LiBa₂AgP₂ (#187) by LC-ωPBE => calculated direct gap Eg,dir 5.659 eV
NaLaTi₂O₆ (sodium lanthanum titanate) (#123), pressurized to 5 GPa by LDA => calculated direct gap Eg,dir 2.109 eV
Sc₂Ge₃ (#71) by optPBE-vdW => DOS near EF (about ±0.2 eV) 0.454 states/eV per atom
C₅₀H₅₆F₄N₄O₂ (#2) by LDA => directional harmonic mean hole mass ⟨1/mh*⟩⁻¹ 2.447 m0
perovskite potassium tantalate, +2% isotropic strain within the (110) plane by PBEsol (remark: doubtful) => directional harmonic mean hole mass ⟨1/mh*⟩⁻¹ 1.482 m0
Mn₂Al₃Ga₃ (#21) by LDA => DOS near EF (about ±0.2 eV) 0.504 states/eV per atom, spin polarization near the Fermi level -3.80 %, highest spin moment of any atom 1.691 Bohr magnetons
TaS2 (R-3m), -2% uniaxial strain along [0001] by r2SCAN+D3(BJ) => DOS near EF (about ±0.2 eV) 0.515 states/eV per atom, energy difference ΔE with respect to the unstrained lattice 1.516 meV atom⁻¹, uniaxial normal stress (compression negative) -1.191 GPa
U2Rh2Sn (P4/mbm), +4.5% biaxial strain in the (001) plane, other dimensions held by r2SCAN => magnetic moment 0.9 μB/atom
chalcopyrite silver indium sulfide by HSE06 => calculated direct gap Eg,dir 1.550 eV; vs lab value: band gap = 1.9 eV (chalcopyrite)
Ti₄Ag₃Au₅ (#44) by r2SCAN => heat of formation -0.2 eV per atom
Ni2In-type strontium fluoride, pressurized to 12 GPa by r2SCAN => median optical transition energy 15.14 eV
In3Bi3Te5Se (Cm) by HSE06 => atomic volume 34 Å^3/atom
Ba₂SrRu₃O₉ (#166) by PBEsol => atomic volume 13 Å^3/atom
SnSiO4 (Cmmm) by PBEsol => static k value 13
MgNbCu₄ (#216), fixed MgHfCu₄ cell by r2SCAN => DOS near EF (about ±0.2 eV) 0.760 states/eV per atom
hexagonal tantalum diboride by BLYP => lowest optical-branch frequency at the BZ center (negative for an imaginary mode) 352.1 cm^-1
InBiSe₂ (#12) by RPA@r2SCAN => heat of formation -0.4 eV per atom
Ag₂ZnSiTe₄ (#121) by r2SCAN => heat of formation -0.2 eV per atom
Cd₃Al₂S₅Se (#146) by SevenNet-l3i5 (machine-learned potential) (remark: without LO-TO splitting) => top zone-centre optical mode 424 cm^-1
Sn₅C₄O (#71) by r2SCAN => atomic volume 14 Å^3/atom
Nb₃B₄ (#71), +2.4% uniaxial strain parallel to [100] by PBEsol => atomic volume 10 Å^3/atom; vs lab value: unstrained Nb3B4 (Immm): volume = 10.97 Å³/atom (diffraction)
K2LiBi (Cmcm) by r2SCAN (remark: without LO-TO splitting) => top zone-centre optical mode 427 cm^-1
IrAl2BiO8 (Cmmm), on the lattice of IrIn2BiO8 by HSE06 => highest spin moment of any atom 1.198 Bohr magnetons
Rb₂AuBi (#63) by PET-OMat-S (machine-learned potential) => heat of formation -0.4 eV per atom